Task: estimate the vdW-DF3-opt2 result for NbAs (I41md) (+1% biaxial strain in the (110) plane) (remark: without LO-TO splitting).
Answer: highest-frequency Γ mode without LO–TO splitting 265 cm-1
Measurements on unstrained NbAs (body-centred tetragonal, non-centrosymmetric (C4v), I41md) find a highest zone-centre phonon of 275 cm⁻¹ (single crystal, 300 K, Raman spectroscopy).

Q: What does DFT-PBEsol give for MoPt2 (Immm) (-0.8% biaxial strain in the (100) plane)?
A: The calculated bandgap energy is 0.0 eV.